Computed values

We ran r2SCAN+D3(BJ) on the potassium mercury tin sulfide K₂Hg₃Sn₂S₈ [C2, No. 5] and found that its CBM effective mass is 0.37 m_0.
When ordered Si₀.₅Ge₀.₅ [R3m, No. 160] is calculated with DFT (LDA), the calculated direct gap E_g,dir is 0.413 eV.
When the lutetium scandium tantalum oxide LuScTa₂O₈ [P2, No. 3] is calculated with WC (remark: doubtful: it includes the strain energy of another functional's geometry), the E_form is -3.29 eV atom⁻¹.
We ran DFT-PBEsol on a sheet of ZrS2 (on the lattice of PtS2) and found that its ionization energy is 6.14 eV.
We ran PBE+D3(BJ) on ordered Sn₀.₅Si₀.₅S₂ [P2/m, No. 10] and found that its atomic volume is 20.2 Å³/atom.
We ran DFT-HSE06 on a sheet of InGaS2 (on the lattice of InGaSe2) and found that its CBM depth below vacuum is 4.79 eV.
We ran PET-OMAD-S (machine-learned potential) on TiMoN2 [P-6m2] (remark: without LO-TO splitting) and found that its highest-frequency Γ mode without LO–TO splitting is 607 cm^-1.
We ran rigid-ion Morse (force field) on rutile germanium dioxide (uniaxial strain ε = -1% along [001]) and found that its atomic volume is 9.4 Å³/atom. Experimentally, unstrained GeO2 (P42/mnm) has a volume of 9.26 Å³/atom (diffraction).
We ran DFT-PBEsol on HfZr [P-6m2] (-4.5% biaxial strain in the (0001) plane, other dimensions held) and found that its lowest optical phonon frequency at Γ (imaginary shown as negative) is 65.70 cm^-1.
We ran PBE+U on Ba₂Eu₂Al₅ intermetallic [P6₃/mmc, No. 194] and found that its lattice parameter a is 6.010 Å and its length of lattice vector c is 16.95 Å.
We ran DFT (LDA) on the niobium vanadium sulfide NbV₃S₈ [C2/m, No. 12] and found that its calculated bandgap is 0.00 eV.
We ran PET-OMAD-S (machine-learned potential) on Ga₇BN₈ [Pm, No. 6] and found that its bulk modulus K is 195 GPa.
When rock-salt lanthanum monosulfide is calculated with WC, the elastic stiffness constant C44 is 22.68 GPa, the Poisson's ratio (Hill) is 0.296, the longitudinal sound velocity v_l (polycrystalline) is 5.054 km/s, the transverse wave speed c_T in a polycrystalline solid is 2.720 km/s and the Θ_D (elastic) is 311.0 K. Experimentally, it has a Debye temperature of 276 K (calorimetric, low-temperature specific heat).
When the hafnium platinum sulfide HfPtS₄ [P2/m, No. 10] is calculated with PBE+D3(BJ), the E_form is -0.99 eV atom⁻¹.
We ran GW (G₀W₀@PBE) on TlPbClI₂ [P4/mmm, No. 123] and found that its calculated bandgap is 1.89 eV.
When rokühnite (H₄FeO₂Cl₂) is calculated with DFT-PBEsol, the magnetization M is 0.44 μ_B/atom. As measured, it has a saturation moment per atom of 0.4722 μB (in a saturating field, 4 K, static-field magnetization).
When Se₃Cl₂ [P2₁/c, No. 14] (uniaxial strain ε = +2.4% along [100]) is calculated with SCAN, the CBM effective mass is 1.00 m_0.
We ran DFT (LDA) on Ge2Au2Te5 [P-3m1] (on the lattice of Ge2Ga2Te5) and found that its calculated bandgap is 0.00 eV.
When ordered Mg₀.₅Zn₀.₅O [R-3m, No. 166] is calculated with rigid-ion Morse (force field), the total energy with respect to the Cm structure is -95.40 meV atom⁻¹.
We ran DFT-r2SCAN on ordered Cd₀.₅Mg₀.₅S₀.₅Se₀.₅ [P3m1, No. 156] (uniaxial strain ε = +0.5% along [1-100]) and found that its harmonic average of the effective mass of holes over crystal directions is 0.496 m_0.
We ran DFT-PBE on Ni3Sn2Bi2 [Cm] and found that its atomic volume is 20.4 Å³/atom.
We ran DFT-PBE on the niobium iron nickel silicide Nb₉Fe₂Ni₂Si [I4/mcm, No. 140] and found that its lattice parameter a is 13.26 Å and its length of lattice vector c is 5.021 Å.
We ran rSCAN on Sb₂WO₆ [Aea2, No. 41] ((010) plane strained biaxially by +4.5%) (remark: doubtful) and found that its CBM effective mass is 0.96 m_0.
We ran r2SCAN+rVV10 on WV₃SeTe₇ [Pm, No. 6] ((001) plane strained biaxially by +1%) and found that its density of states within about 0.4 eV of the Fermi energy is 0.630 states/eV per atom, its E_strained − E_unstrained is 2.011 meV atom⁻¹ and its average in-plane normal stress (+ tensile, − compressive) is 1.318 GPa.